formula  symmetry  case  measured  theory  remark  result
CrAsSiO  Pmmn  spin-parallel state  -  r2SCAN meta-GGA  -  spin polarization around the Fermi energy 24.31 %; maximum spin magnetic moment on a single atom 3.366 Bohr magnetons
Ba3Co2O6  I4/mmm  -  -  r2SCAN meta-GGA  -  spin polarization around the Fermi energy -75.63 %; maximum spin magnetic moment on a single atom 2.569 Bohr magnetons
Cs₂NaVI₆  P3̄m1  shear strain of +4.5% between the [11̄00] and [0001] directions  -  DFT-LDA  -  spin polarization around the Fermi energy 100 %; maximum spin magnetic moment on a single atom 1.876 Bohr magnetons
SrEuAg4Sn4  P4mm  -  -  DFT (PBEsol)  -  spin polarization around the Fermi energy 52.43 %; maximum spin magnetic moment on a single atom 6.560 Bohr magnetons
InVF₆  Fm3̄m  -  -  r2SCAN meta-GGA  -  spin polarization around the Fermi energy 100 %; maximum spin magnetic moment on a single atom 1.887 Bohr magnetons
Cs₂KVI₆  Fm3̄m  -  -  TM  -  spin polarization around the Fermi energy 99.97 %; maximum spin magnetic moment on a single atom 1.916 Bohr magnetons
LaIrCoO₆  P312  pressurized to 4 GPa  -  DFT (PBEsol)  -  spin polarization around the Fermi energy 8.05 %; maximum spin magnetic moment on a single atom 0.746 Bohr magnetons
AgTlVF6  F-43m  -3% biaxial strain in the (111) plane  -  DFT (PBEsol)  -  spin polarization around the Fermi energy 100 %; maximum spin magnetic moment on a single atom 0.967 Bohr magnetons; elastic strain energy 2.526 meV/atom; average in-plane stress (tensile positive) -0.691 GPa
La₂Ni₃MnPb₄  P4̄m2  -  -  r2SCAN meta-GGA  not the ground state; doubtful  spin polarization around the Fermi energy -4.42 %
Zr4Co3NiSi4  I-42m  -  -  DFT (PBEsol)  doubtful: the smearing may have much effect on the result  spin polarization around the Fermi energy -15.37 %; maximum spin magnetic moment on a single atom 0.465 Bohr magnetons
CdV2O4  Cmcm  -  CdV2O4 (I41/amd): ordered moment = 1.19 μB (powder, for V)  DFT (PBEsol)  not the ground state; doubtful  spin polarization around the Fermi energy 18.64 %; maximum spin magnetic moment on a single atom 0.388 Bohr magnetons
cubic ZrCuF₆  -  -  -  DFT (PBEsol)  -  spin polarization around the Fermi energy -100 %; maximum spin magnetic moment on a single atom 0.780 Bohr magnetons
Ni₅AuIn₂  I4/mmm  -  -  AM05  doubtful  spin polarization around the Fermi energy -14.61 %
TiCuAgF₈  P3m1  pressurized to 4 GPa  -  BEEF-vdW  -  spin polarization around the Fermi energy -25.28 %
Cs₃RbIr₂Cl₂Br₁₀  Pmm2  pressurized to 8 GPa  -  BEEF-vdW  doubtful: the smearing may have much effect on the result  spin polarization around the Fermi energy -25.13 %; maximum spin magnetic moment on a single atom 0.497 Bohr magnetons
Y2TiPd6  P6/mmm  -  -  DFT (PBEsol)  -  spin polarization around the Fermi energy 8.15 %
FeGaIn  Pmmm  -  -  DFT (PBEsol)  doubtful  spin polarization around the Fermi energy -11.79 %
Fe₄Ni  I4/m  -  -  r2SCAN meta-GGA  -  spin polarization around the Fermi energy -59.19 %; maximum spin magnetic moment on a single atom 2.797 Bohr magnetons
PtCo₂Ni₂Al₅  R3m  -  -  HSE06 hybrid DFT  doubtful  spin polarization around the Fermi energy 35.96 %; maximum spin magnetic moment on a single atom 1.572 Bohr magnetons
FeNb₂TeS₅  Cm  -  -  MGGAC  doubtful  spin polarization around the Fermi energy -26.01 %
Ba₆Re₂N₆O  R3̄  -1.6% equibiaxial strain in (0001)  -  DFT (PBEsol)  -  spin polarization around the Fermi energy 1.24 %; maximum spin magnetic moment on a single atom 0.030 Bohr magnetons; elastic strain energy 5.374 meV/atom; average in-plane stress (tensile positive) -2.646 GPa
Ba₂Ti₂O₅  Pmmm  -  -  mBEEF  doubtful  spin polarization around the Fermi energy 65.32 %
Ba₂LuRuO₆  P4/mmm  constrained to the Sr₂LuRuO₆ lattice  -  vdW-DF2  doubtful  spin polarization around the Fermi energy 46.42 %
Sr2IrInO6  C2/m  -  -  DFT (PBEsol)  doubtful  spin polarization around the Fermi energy -74.48 %
Ru₃CoAgAl₄  Fmm2  +3.6% equibiaxial strain in (001)  -  r2SCAN meta-GGA  -  spin polarization around the Fermi energy -14.03 %; maximum spin magnetic moment on a single atom 2.108 Bohr magnetons; elastic strain energy 22.64 meV/atom; average in-plane stress (tensile positive) 7.323 GPa
Ce₂FeRuSi₂  P4̄m2  -  -  DFT (PBEsol)  -  spin polarization around the Fermi energy 32.41 %; maximum spin magnetic moment on a single atom 0.196 Bohr magnetons
BaOsPtO6  P-31c  -  -  r²SCAN-L  -  spin polarization around the Fermi energy 90.75 %; maximum spin magnetic moment on a single atom 1.328 Bohr magnetons
UPdSb  P6₃/mmc  -  -  DFT (PBEsol)  -  spin polarization around the Fermi energy 35.67 %; maximum spin magnetic moment on a single atom 2.068 Bohr magnetons
Co₅Al₄Ge  P4/mmm  -  -  HISS  doubtful  spin polarization around the Fermi energy -15.80 %
Cr₃Fe  Cmcm  -0.8% equibiaxial strain in (001)  -  r2SCAN meta-GGA  -  spin polarization around the Fermi energy 37.25 %; maximum spin magnetic moment on a single atom 2.174 Bohr magnetons; elastic strain energy 115.1 meV/atom; average in-plane stress (tensile positive) -3.217 GPa
VPt₃Se₆Te₂  P3m1  +2% [112̄0] uniaxial strain, lateral dimensions fixed  -  SCAN+rVV10  -  spin polarization around the Fermi energy 42.91 %; maximum spin magnetic moment on a single atom 1.867 Bohr magnetons
Co₂Cu₅Ni₅  C2/m  -  -  HSE06 hybrid DFT  -  spin polarization around the Fermi energy -17.21 %; maximum spin magnetic moment on a single atom 2.224 Bohr magnetons